According to r²SCAN-L, skippenite (Bi<sub>2</sub>Se<sub>2</sub>Te) in R-3m, #166 has a calculated widest band gap in the vicinity of the Fermi level of 0.958 eV and a calculated E<sub>gap</sub> (HOMO-LUMO) of 0.958 eV. Experiment gives Bi2Se2Te (alloy, R-3m) a band gap of 0.25 eV (ARPES at 10-80 K).
According to hybrid DFT (HSE06), H<sub>i</sub><sup>0</sup> in ZrCs<sub>2</sub>O<sub>3</sub> in Cmcm, #63 (36-atom simulation cell) has a calculated widest band gap in the vicinity of the Fermi level of 5.139 eV and a calculated E<sub>gap</sub> (HOMO-LUMO) of 0.000 eV.
According to PET-MAD-S 1.6 (machine-learned potential), BaAgHgGa3 in P63/mmc has a shear sound speed (polycrystalline) of 1.542 km/s and a Debye temperature from elastic constants of 181.4 K.
According to hybrid DFT (HSE06), O<sub>i</sub><sup>0</sup> in Zn<sub>3</sub>Ir<sub>4</sub>Si in I4/mmm, #139 (32-atom simulation cell) has a density of states N(E) averaged over approximately E<sub>F</sub> ± 0.4 eV of 0.207 states/eV per atom.
At the DFT (r2SCAN) level, v<sub>Ce</sub><sup>0</sup> in CeNaSe<sub>2</sub> in R-3m, #166 (28-atom simulation cell) shows a total magnetic moment per cell of 3 μ_B and a maximum local spin moment of 0.568 μ_B.
According to DFT (r2SCAN), CaAg2SiSe4 in I222 has a lattice parameter along the a axis of 7.077 angstrom, a b of 7.368 angstrom, a lattice parameter c of 7.512 angstrom, a crystal density of 5.085 g cm⁻³, a mean nearest-neighbor separation of 2.454 angstrom and a minimum interatomic distance of 2.284 angstrom.
According to AM05, the (100) surface of Ag2ClBr in Fmm2 (11.2 Å film) has an IP of 6.06 eV.
According to r²SCAN+rVV10, Nb<sub>Zn</sub> in ZnGaInO<sub>4</sub> in R3m, #160 (1 out of 4) (remark: doubtful: the moment doesn't fit the electron count, so bands are partly filled on this k-mesh) has a total magnetic moment per cell of 1.974 μ_B and a maximum local spin moment of 1.064 μ_B.